First-principles data

| compound | symmetry | system | experiment | method | volume [Å³/atom] |
|---|---|---|---|---|---|
| dimagnesium titanate | C2/m | - | - | DFT (LDA) | 11 |
| L12 TiPt3 | Pm-3m | -1% uniaxial strain along [111] | unstrained TiPt3 (Pm-3m): volume 14.80 Å³/atom (diffraction) | DFT-PBEsol | 15 |
| Mg2ZnO3 | P-6m2 | +2% (0001) biaxial strain | - | DFT-PBEsol | 11 |
| Ta4GaZnC2 | P-6m2 | - | - | DFT (r2SCAN) | 14 |